Calculated properties

Compound  Space group  System  Functional  Result  experiment
MgPbP2  I-42d  +2.4% uniaxial strain along [001]  r2SCANh  computed band-gap energy 1.2 eV  -
Ca3SiO  Imma  +0.5% [010] uniaxial strain  PET-OMat-S (machine-learned potential)  average volume per atom 21 Å^3/atom  unstrained Ca3SiO (Pnma): volume 20.98 Å³/atom (diffraction)